Computed values

Ba2MgCu3As4 in P-4m2 | PBEsol | density of states within about 0.4 eV of the Fermi energy: 0.218 states/eV per atom
cubic double perovskite Cs₂KInCl₆ (110) surface, slab thickness = 7.7 Å | PBEsol | surface energy σ: 0.14 J/m²
In₅AlN₃As₃ in Cm, monoclinic, neutral vacant indium site (site 2 of 5), simulation box of 36 atoms | HSE06 | density of states within about 0.4 eV of the Fermi energy: 0.149 states/eV per atom
molybdenum ditelluride (MoTe₂) in P6̄m2, hexagonal, ultrathin sheet, 1-layer | rVV10 | me*: 0.58 m0
MnS2 in R-3m, sheet, 4 layers | rVV10 | computed energy gap: 0.00 eV; vs measured: bulk MnS2 (Pa-3): band gap 2.0 eV (approximate value quoted from Zhou et al.)
Ba₃Au₂Zn₂P₄ in P3̄m1, trigonal, neutral vacant gold site, vs. pure elements, 33 atoms/cell | r2SCAN | energy of formation: 0.83 eV
CoSbO₄ in C2/c, monoclinic | r2SCAN | calculated density: 5.552 g/cm^3 | mean nearest-neighbour distance: 1.863 Å | cell parameter a: 10.31 Å | lattice constant b: 5.239 Å | unit-cell parameter c: 5.420 Å | lattice angle β of the conventional cell: 91.01 degrees
Y₂PdGa₂ in C2/m, monoclinic, zinc substitutional on gallium (4-fold site), 12.5% Zn-doped | HSE06 | density of states within about 0.4 eV of the Fermi energy: 0.540 states/eV per atom
SrPbSTe in R3m, rhombohedral | HSE06 | computed energy gap: 2.31 eV
Cu2HfSSe2 in C2/m, (001) surface, 19.9 Å film | r2SCAN+D3(BJ) | valence band maximum below the vacuum level: 4.61 eV
Hf2CN4 in P-3m1, (10-11) surface, 14.2 Å film | vdW-DF-C09 | computed energy gap: 2.61 eV
Ti₃TaIn₂C₂ (112̄0) surface in P3m1, trigonal, slab thickness = 6.2 Å | HSE06 | computed energy gap: 0.00 eV
NiFe₂Se₄ in C2/m, monoclinic | PBEsol+DMFT | largest screened d-shell local moment in the paramagnetic phase: 2.032 Bohr magnetons | largest unscreened (instantaneous) d-shell local moment: 2.507 Bohr magnetons
Eu₂GeSe₄ in P2₁, monoclinic | r2SCAN | density of states within about 0.4 eV of the Fermi energy: 1.798 states/eV per atom | spin polarization around the Fermi energy: 96.27 % | largest local magnetic moment (spin contribution): 6.921 Bohr magnetons; vs measured: ordered moment 6.92 μB (for Eu, 2.2 K, saturation magnetisation at 5.5 T)
Ca₃Pd₉B₂Ge in P3̄m1, trigonal | PBEsol | density of states within about 0.4 eV of the Fermi energy: 0.335 states/eV per atom
YIrGa in Pnma, orthorhombic, scandium substitutional on yttrium, on 1 of 8 sublattice sites | r2SCAN+SOC | density of states within about 0.4 eV of the Fermi energy: 0.545 states/eV per atom
SrIn2SnO6, (11-20) film, about 11 Å thick (on the ordered crystal's own axes), with Se for the outermost O | HSEsol | valence band maximum below the vacuum level: 6.95 eV
Mg₂IrSi₂ in P4/mbm, tetragonal, neutral vacant iridium site, simulation box of 40 atoms | r2SCAN | average outward breathing displacement of the defect's nearest neighbours: -0.044 Å | maximum host-atom displacement Δr_max: 0.113 Å
Mg₃Y₃PtCuZn in P3, trigonal, neutral vacant yttrium site, simulation box of 27 atoms | PBEsol | density of states within about 0.4 eV of the Fermi energy: 0.772 states/eV per atom
Ca₅MgTe₅S in Cm, monoclinic | PBEsol (remark: doubtful) | me*: 0.36 m0
In3Ga2P2Sb3 in Cm, neutral Ga-on-P antisite (next to 4 In), 30-atom cell, from the pure elements | r2SCAN | energy of formation: 1.86 eV
Mg₂FeCu₇In₂ in Cmm2, orthorhombic, short dopant–dopant distance | r2SCAN | minimum distance between the two iron atoms: 2.408 Å
CsCuC2 in P42/mmc, neutral C vacancy, 32-atom cell | LDA | computed largest eigenvalue gap in the neighborhood of the Fermi level: 1.008 eV | computed HOMO-LUMO energy gap ΔEHL: 1.008 eV
Pt2AuSn4 in R-3m | LDA (remark: doubtful: it includes the strain energy of another functional's geometry) | ΔEf: -0.46 eV per atom
Pd₆NiCu in C2/m, monoclinic, neutral vacant palladium site (next to 3 Cu, 1 Ni and 8 Pd), simulation box of 32 atoms | BEEF-vdW | density of states within about 0.4 eV of the Fermi energy: 1.401 states/eV per atom | spin polarization around the Fermi energy: -32.43 % | largest local magnetic moment (spin contribution): 0.936 Bohr magnetons
Ga₆Te₅Se, ultrathin sheet | LDA (remark: doubtful) | CBM depth below vacuum: 3.96 eV
lithium metazirconate (Li₂ZrO₃) in Cmmm, orthorhombic, (010) surface, slab thickness = 9.5 Å | vdW-DF-cx | CBM depth below vacuum: 2.36 eV
CrRh₄CuGa₂ in P4/mmm, tetragonal | PBEsol | density of states within about 0.4 eV of the Fermi energy: 0.678 states/eV per atom | largest local magnetic moment (spin contribution): 2.337 Bohr magnetons
BaZn₂Al in R3m, rhombohedral | MACE-MPA-0 (machine-learned potential) | elastic stiffness c44: 19.14 GPa | Poisson's ratio νH in the Hill approximation: 0.263 | longitudinal wave speed cL in a polycrystal: 3.871 km s⁻¹ | vt (polycrystal): 2.194 km s⁻¹ | elastic Debye temperature θD: 245.6 K
MgCuAgZn6 in Cm | HSE06 (remark: doubtful: it includes the strain energy of another functional's geometry) | ΔE_mix vs. C2/m MgCu₂Zn₆ and C2/m MgAg₂Zn₆: 7.686 meV atom⁻¹
MgSc2MoO6 in R3 | HSE06 | computed largest eigenvalue gap in the neighborhood of the Fermi level: 2.406 eV | computed HOMO-LUMO energy gap ΔEHL: 1.638 eV | largest local magnetic moment (spin contribution): 1.247 Bohr magnetons
ErPd₂Si₂ in I4/mmm, tetragonal, calcium substitutional on erbium, on 1 of 5 sublattice sites | PBEsol | density of states within about 0.4 eV of the Fermi energy: 1.148 states/eV per atom | spin polarization around the Fermi energy: -54.51 % | total magnetization of the cell: 10.16 Bohr magnetons | largest local magnetic moment (spin contribution): 2.571 Bohr magnetons